Simulation summary

When orthorhombic Ca2 Cu2 Ni1 (Cmcm) is calculated with r2SCAN meta-GGA, the net magnetic moment μ is 0.00 μB/atom.
When the (001) facet of triclinic Ir15 La16 O48 Tl1 (P$\bar{1}$) is calculated with r2SCAN meta-GGA (remark: may be polar), the E$_{surf}$ is 1.26 J/m^2.
When an interstitial hydrogen atom ($\mathrm{H_{i}}$) in monoclinic O5 Sc2 Sr2 (C2/m) is calculated with the study of a defect (r2SCAN, against HSE06's band edges), the defect formation energy at mid-gap under the most favorable growth conditions is 0.62 eV.
We ran r2SCAN+rVV10 on orthorhombic Li1 S1 Sb1 Se1 (Pnma) and found that its compression modulus is 31 GPa.
We ran HSE06 hybrid DFT on chalcopyrite TlCuS$_2$ (I$\bar{4}$2d) and found that its V/N is 22.4 A^3/atom. Experimentally, TlCuS2 (I-42d) has a volume of 21.87 Å³/atom (diffraction).
When the (201) facet of orthorhombic Mg1 N4 Ti3 (Cmmm) is calculated with RPBE, the carbon adsorption energy calculated with the RPBE functional is 3.75 eV.
When Mg3NiO4 (Pm-3m) is calculated with r2SCAN+U+rVV10, the D$_{calc}$ is 4.41 g cm⁻³ and the energy relative to competing phases is -5 meV/atom.
We ran an optimally tuned hybrid on orthorhombic O1 S1 Si1 (Pnma) and found that its calculated electronic band gap is 6.29 eV.
We ran r2SCAN+rVV10 on GaAl5P6 (P31m) and found that its shear elastic modulus is 51 GPa and its elastic modulus (E) is 128 GPa.
When tetragonal O6 Os1 Tl2 (P4$_2$/mnm) is calculated with PBE0, the V/N is 13.2 A^3/atom.
When trigonal Al2 Se4 Ta1 (P$\bar{3}$m1) is calculated with r2SCAN+rVV10, the D$_{calc}$ is 5.67 g cm⁻³, the energy relative to competing phases is 241 meV/atom, the cohesive energy of the solid is 4.50 eV per atom and the N(E$_F$) is 0.25 per eV per atom.
When (AsF5)15(COF4) (Pm) is calculated with HSE06 hybrid DFT, the calculated electronic band gap is 5.62 eV.
We ran r2SCAN meta-GGA on the (114) surface of ZrAl3-type Pd3Tl (I4/mmm) and found that its E$_{surf}$ is 1.15 J/m^2.
When the (0001) surface of MnHfO3 (R-3) (slab: large) is calculated with the study of adsorption in HSE06 (starting from r2SCAN's structures), the E$_{ads}$ of CO (HSE06) is -0.30 eV.
We ran r2SCAN meta-GGA on rhombohedral Ga3 Ge2 Ni3 (R3m) and found that its shear elastic modulus is 61 GPa and its elastic modulus (E) is 158 GPa.
We ran a learned potential, on slabs that it relaxed and DFT didn't on Gd2S3 (Pnma) and found that its mean surface energy γ of the equilibrium morphology (slabs relaxed by ML force field, not by DFT) is 0.92 J/m^2, its percentage area of the dominant form in the equilibrium habit, from slabs optimised with a machine-learned interatomic potential and not DFT is 32 %, its flatness of the equilibrium crystal shape from slabs relaxed with a machine-learning potential rather than DFT is 1.26, its Wulff shape elongation (MLIP-relaxed slabs, no DFT relaxation) is 1.27 and its sphericity Ψ of the Wulff construction from slabs optimized with a machine-learned interatomic potential and not with DFT is 0.92.
When Cd3SnSF6 (R3m) is calculated with r2SCAN meta-GGA, the net magnetic moment μ is 0.00 μB/atom.
When hexagonal ordered AcSb$_{0.5}$P$_{0.5}$ (P6$_3$/mmc) is calculated with r2SCAN+rVV10, the D$_{calc}$ is 7.15 g cm⁻³, the energy relative to competing phases is 94 meV/atom and the cohesive energy of the solid is 5.02 eV per atom.
We ran r2SCAN+rVV10 on the (301) surface of LiPd2Al (I4/mmm) and found that its E$_{surf}$ is 1.67 J/m^2.
We ran SCAN on ThOs2SiC (Cmcm) and found that its heat of formation is -0.56 eV per atom.
We ran r2SCAN meta-GGA on the (010) surface of HfAsN (Cmcm) and found that its E$_{surf}$ is 0.66 J/m^2.
When tetragonal C2 Hf2 In3 N1 O2 Sc7 Sr2 (P4mm) is calculated with r2SCAN meta-GGA, the calculated electronic band gap is 0.00 eV.
We ran r2SCAN meta-GGA on monoclinic P4 Ti1 V1 (Cm) and found that its shear elastic modulus is 93 GPa and its elastic modulus (E) is 229 GPa.
We ran r2SCAN+rVV10 on the (001) facet of monoclinic F7 In2 Tl1 (C2/m) and found that its E$_{surf}$ is 0.46 J/m^2.
When the (20-3) surface of Mg3Zr4N7 (C2/m) is calculated with r2SCAN meta-GGA, the E$_{surf}$ is 1.36 J/m^2.
We ran r2SCAN meta-GGA on the (210) facet of orthorhombic Ni1 P1 Ta1 (Pnma) and found that its r2SCAN E$_{ads}$(CH$_4$, molecular) is -0.24 eV.
We ran r2SCAN+rVV10, without spin-orbit coupling, averaged at 300 K, over all directions on ZnBe4Se5 (P21) and found that its ⟨m$_h$*⟩ is 0.85 m0.
We ran the study of doping limits (r2SCAN, against HSE06's band edges) on orthorhombic Cu2 O3 Si1 (P222$_1$) and found that its p-type doping limit relative to the valence band maximum is -0.04 eV and its n-type Fermi-level pinning position below the conduction band edge is 1.47 eV.
We ran r2SCAN meta-GGA on orthorhombic Li2 S2 Se2 Si1 Zn1 (Pmn2$_1$) and found that its compression modulus is 42 GPa.
We ran G₀W₀@r2SCAN on triclinic Cl2 Hg2 O1 (P$\bar{1}$) and found that its calculated E$_g$^QP (G₀W₀) is 3.18 eV.
When orthorhombic B5 C1 Mn6 (Amm2) (elements: metals) is calculated with r2SCAN meta-GGA (remark: another defect is cheaper), the formation energy E$_f$ of the most favorable swap defect between two different elements is 4.61 eV.
We ran an estimate of Ce³⁺'s light (PBEsol ΔSCF and a learned potential's force constants, scaled to measurement) on E-type Gd$_2$Si$_2$O$_7$ (Pnma) and found that its estimated photon energy of 5d → 4f emission from trivalent cerium is 3.54 eV.